tetragonal barium peroxide (space group I4/mmm), (110) plane strained biaxially by -1%; DFT (PBEsol); computed smallest direct gap: 2.097 eV
NaCl-type tin selenide; DFT-LDA; shear modulus (Hill average): 36.22 GPa; Young's modulus (Hill average): 90.33 GPa; elastic constant C11: 156.1 GPa; elastic constant C12: 11.16 GPa; elastic constant C44: 21.87 GPa; Poisson's ratio (Hill average): 0.247 [experiment: SnSe (Pnma): Poisson's ratio = 0.37 (ultrasonic pulse echo); SnSe (α, Pnma): shear modulus = 16 GPa, Young's modulus = 39 GPa]
tetragonal B1 In1 N2 (space group I-42d); DFT-LDA (remark: doubtful); hole mass (harmonic mean over directions): 0.863 m_e
orthorhombic Ag1 Ru3 (space group Cmmm); DFT (PBE) (remark: doubtful: it includes the strain energy of another functional's geometry); energy of formation: 0.56 eV per atom
cubic Be1 Pt2 Si1 (space group Fm-3m), same cell size and shape as Pt2BeGa; SevenNet-0 (machine-learned potential) (remark: without LO-TO splitting); top optical phonon: 171 cm⁻¹
cubic La2O3 (space group Ia-3), +1.6% biaxial strain in the (111) plane; DFT (PBEsol) (remark: without LO-TO splitting); top optical phonon: 504 cm⁻¹ [experiment: unstrained La2O3 (P-3m1): highest zone-centre phonon = 408 cm⁻¹ (single crystal, Raman spectroscopy)]
trigonal Eu1 N2 Si1 (space group P3m1); r²SCAN+rVV10; mean Fermi velocity: 1.179 10⁵ m/s; largest spin moment on one atom: 6.482 μB
Hf3Ti5Si8 (space group Pmm2), at 20 GPa; DFT (PBEsol); volume: 13.6 Å³ per atom